{"compound": "Se6 Sn1 Ti1 Zr1", "system": "two-dimensional (2D) nanosheet", "method": "DFT-PBEsol", "calculated smallest valence-to-conduction band gap at the same k-point [eV]": 0.455}
{"compound": "wurtzite GaP", "space_group": "P63mc", "system": "+1% uniaxial strain along [1-100]", "method": "HSE06@PBE", "calculated smallest valence-to-conduction band gap at the same k-point [eV]": 2.045, "experiment": "GaP (wurtzite, P63mc): band gap = 2.13 eV (nanostructure, 4 K)"}
{"compound": "HfZrO4 (hafnium zirconate)", "space_group": "No. 115", "system": "(001) biaxial strain, ε = -1.6%", "method": "DFT (LDA)", "calculated smallest valence-to-conduction band gap at the same k-point [eV]": 4.335}
{"compound": "As1 O4 P1", "space_group": "No. 62", "system": "(100) biaxial strain, ε = -3%", "method": "HSE06@PBE", "calculated smallest valence-to-conduction band gap at the same k-point [eV]": 6.564}
{"compound": "Li2SO4 (dilithium sulfate)", "space_group": "No. 63", "method": "HSE06@PBE", "calculated smallest valence-to-conduction band gap at the same k-point [eV]": 8.546}
{"compound": "wurtzite LiBr", "space_group": "P63mc", "method": "PBE0@PBE", "calculated smallest valence-to-conduction band gap at the same k-point [eV]": 6.878, "experiment": "LiBr (Fm-3m): band gap = 7.6 eV"}
{"compound": "wurtzite zinc monoselenide", "space_group": "No. 186", "method": "DFT-PBEsol", "calculated smallest valence-to-conduction band gap at the same k-point [eV]": 1.063, "experiment": "band gap = 2.79 eV (wurtzite, 300 K, direct, light polarized normal to c, photoconductivity)"}
{"compound": "alpha-rhombohedral elemental boron", "system": "[1-100] axis strained uniaxially by +1.5%", "method": "DFT (LDA)", "calculated smallest valence-to-conduction band gap at the same k-point [eV]": 1.830, "experiment": "B (amorphous): smallest direct gap = 2.08 eV (298 K, onset of direct absorption, tentative assignment, 0.37 um film, optical absorption)"}
{"compound": "Cd1 Cu2 S2 Sn1 Te2", "space_group": "No. 42", "system": "(001) biaxial strain, ε = +2%", "method": "DFT-r2SCAN", "remark": "doubtful: the gap is so narrow that the bands may be crossed or inverted", "calculated smallest valence-to-conduction band gap at the same k-point [eV]": 0.056}
{"compound": "Sn3Ge5Se7Te", "space_group": "Pm", "method": "HSE06@PBE", "calculated smallest valence-to-conduction band gap at the same k-point [eV]": 1.064}
{"compound": "SiGe", "space_group": "R3m", "system": "-0.5% biaxial strain in the (0001) plane", "method": "PBE0", "calculated smallest valence-to-conduction band gap at the same k-point [eV]": 1.645}
{"compound": "Ga1 O6 Sc3", "space_group": "No. 146", "system": "biaxially strained by +1% in the (0001) plane, cell otherwise fixed", "method": "WC", "calculated smallest valence-to-conduction band gap at the same k-point [eV]": 4.264}
{"compound": "La3 O8 Re1", "space_group": "No. 63", "system": "[010]–[100] shear strain: +1.12%", "method": "HSE06@PBE", "calculated smallest valence-to-conduction band gap at the same k-point [eV]": 3.442}
{"compound": "SiO2", "space_group": "Ama2", "system": "-1% biaxial strain in the (100) plane", "method": "DFT-PBEsol", "calculated smallest valence-to-conduction band gap at the same k-point [eV]": 5.700, "experiment": "unstrained SiO2 (P42/mnm): optical gap = 8.75 eV (single crystal, 290 K, optical absorption threshold)"}
{"compound": "As2 Ga3 P1", "space_group": "No. 156", "method": "HSE03", "calculated smallest valence-to-conduction band gap at the same k-point [eV]": 1.565}
{"compound": "Mo1 S5 Se3 W3", "space_group": "No. 6", "system": "under an applied pressure of 2 GPa", "method": "PBE0@PBE", "calculated smallest valence-to-conduction band gap at the same k-point [eV]": 2.376}